First-principles data

1. C2H6Hg2O6S2 (No. 15), external pressure of 1.5 GPa: HSEsol+SOC computed band gap 4.30 eV
2. pyrite-type SnO2 (Pa-3), +1.12% shear strain between [110] and [001]: PBEsol computed band gap 0.79 eV; vs lab value: unstrained SnO2 (phase not stated): band gap 3.6 eV (bulk, approximate)
3. YLaLi2S4 (No. 119): PBEsol computed band gap 2.01 eV
4. ScAgSe2 (P-3m1), +2.25% biaxial strain in the (10-10) plane: WC computed band gap 0.47 eV
5. CsPbI3 (P4/mbm): LDA computed band gap 1.32 eV
6. tetragonal zirconia: r2SCAN computed band gap 4.57 eV; vs lab value: band gap 5.8 eV (tetragonal)
7. Al7P5As2 (No. 160): PBEsol computed band gap 1.08 eV
8. Ga2AlN2P (No. 156): HSE06 computed band gap 0.00 eV
9. Ti (titanium) (No. 166): LAK computed band gap 0.00 eV; vs lab value: Ti (P63/mmc): band gap 0 eV (a metal, no gap)
10. Pt2CoTi2Si4 (No. 164): PBEsol+DMFT computed band gap 0.00 eV
11. BaSbAs2 (No. 12), +4.5% [010]/[100] shear strain: HSE06 computed band gap 0.00 eV
12. Co4Pt4Ge (No. 139): LDA computed band gap 0.00 eV
13. Bi2WO6 (bismuth tungstate) (No. 12), -3% strain applied along the [010] axis: GW (G0W0@r²SCAN) computed band gap 3.15 eV
14. UO3 (P212121), +3.6% shear strain between [100] and [010]: PBEsol computed band gap 1.97 eV; vs lab value: unstrained UO3 (phase not stated): band gap 2.3 eV
15. Mo15Ta (No. 221), +1.5% biaxial strain parallel to (001): HSE06 computed band gap 0.00 eV
16. RbKCdTe (F-43m): RS-DDH computed band gap 2.09 eV